Simulation summary

## La5N4Sb (space group C2/m), -1.5% biaxial strain in the (010) plane
DFT (PBEsol) results
cell volume per atom: 21.6 A^3/atom

## In7PAs6 (space group R3m)
SevenNet-0 (machine-learned potential) results
cell volume per atom: 29.1 A^3/atom

## rock-salt YBi (space group Fm-3m)
SCAN results
cell volume per atom: 30.9 A^3/atom

## zinc blende BP, +2.4% (001) biaxial strain
PW91 results
cell volume per atom: 12.2 A^3/atom
measured: unstrained BP (F-43m): volume 11.68 Å³/atom (diffraction)

## InAlPAs (space group P3m1)
RPBE results
cell volume per atom: 25.5 A^3/atom

## Fe4Co2PtNi (space group Amm2), under uniaxial strain of -1.2% in the [100] direction
EAM (force field) results
remark: doubtful: it relaxed to a cell whose proportions differ from the given one's by over 8%
cell volume per atom: 11.4 A^3/atom

## TiTaN2 (space group P3m1), +0.8% biaxial strain in the (0001) plane
PET-MAD-S 1.6 (machine-learned potential) results
cell volume per atom: 12.5 A^3/atom

## ZrVTe8 (space group P422), under uniaxial strain of +1% in the [110] direction
DFT (PBEsol) results
cell volume per atom: 28.7 A^3/atom

## ordered AlP0.5As0.5 (space group P3m1), under uniaxial strain of -2% in the [0001] direction
GFN1-xTB (tight binding) results
cell volume per atom: 21.2 A^3/atom

## TiFeH2 (space group Pmma)
MACE-MPA-0 (machine-learned potential) results
cell volume per atom: 7.7 A^3/atom
measured: TiFeH2 (P2/m): volume 7.78 Å³/atom (diffraction)

## Ti2ZrMoC4 (space group C2/m)
PET-MAD-S 1.6 (machine-learned potential) results
cell volume per atom: 10.9 A^3/atom

## Hf2Ru3N5 (space group I4/mmm)
DFT-LDA results
cell volume per atom: 10.2 A^3/atom

## ordered ZnS0.8Se0.2 (space group I-4m2), -1.2% (001) biaxial strain
r2SCAN meta-GGA results
cell volume per atom: 20.0 A^3/atom

## Fe3Ni3O8 (space group Imm2), under uniaxial strain of +1.6% in the [001] direction
DFT (PBEsol) results
remark: doubtful
cell volume per atom: 9.4 A^3/atom

## Fe2NiB3 (space group Cmcm)
MACE-MPA-0 (machine-learned potential) results
cell volume per atom: 7.8 A^3/atom

## LaCo2As2 (space group I4/mmm), -1.5% biaxial strain in the (001) plane
DFT (PBEsol) results
cell volume per atom: 16.6 A^3/atom
measured: unstrained LaCo2As2 (I4/mmm): volume 17.21 Å³/atom (298 K, diffraction)

## SnSi3O8 (space group C2)
rigid-ion Morse (force field) results
cell volume per atom: 14.8 A^3/atom

## L10 TiGa, 3 GPa
CHGNet 0.3.0 (machine-learned potential) results
cell volume per atom: 15.2 A^3/atom

## Ca2SnTeO6 (space group C2/m), +0.5% (001) biaxial strain
SevenNet-l3i5 (machine-learned potential) results
cell volume per atom: 13.8 A^3/atom

## GeSiN2O (space group Cc)
DFT (PBE) results
cell volume per atom: 13.2 A^3/atom

## demicheleite-(Br) (BiSBr) (space group Pnma)
PET-OMat-S+D3(BJ) (machine-learned potential) results
cell volume per atom: 26.8 A^3/atom
measured: volume 26.00 Å³/atom (diffraction)

## ScInGaAlS6 (space group R3)
PET-OMAD-S+D3(BJ) (machine-learned potential) results
cell volume per atom: 18.8 A^3/atom

## wurtzite ZnS (space group P63mc), -2.4% biaxial strain in the (11-20) plane
DFT (PBE) results
cell volume per atom: 19.6 A^3/atom
measured: unstrained ZnS (P63mc): volume 19.81 Å³/atom (diffraction)

## ordered GaTe0.5Se0.5 (space group P3m1)
DFT-LDA results
cell volume per atom: 26.0 A^3/atom

## MoAlGe (space group P3212)
SCAN results
cell volume per atom: 14.8 A^3/atom

## Cu2O (space group Pn-3m), -0.75% (001) biaxial strain
PET-OMat-S (machine-learned potential) results
cell volume per atom: 13.1 A^3/atom
measured: unstrained Cu2O (Pn-3m): volume 12.97 Å³/atom (diffraction)

## alpha-GeTe
DFT (PBEsol) results
cell volume per atom: 26.0 A^3/atom
measured: GeTe (Fm-3m): volume 27.16 Å³/atom (diffraction)

## Ti2SiGe (space group Pmmm), at 20 GPa
PET-MAD-S 1.6 (machine-learned potential) results
cell volume per atom: 13.3 A^3/atom

## K3VO4 (space group I-42m)
DFT (PBEsol) results
cell volume per atom: 19.7 A^3/atom
measured: volume 17.82 Å³/atom (diffraction)

## SnPN3 (space group Amm2)
DFT (PBEsol) results
cell volume per atom: 13.8 A^3/atom

## Lu2InGaO6 (space group R3)
SevenNet-l3i5 (machine-learned potential) results
cell volume per atom: 12.6 A^3/atom

## LuAuGe (space group P63mc), under uniaxial strain of +0.75% in the [11-20] direction
AM05 results
cell volume per atom: 19.6 A^3/atom
measured: unstrained LuAuGe (P63mc): volume 19.68 Å³/atom (diffraction)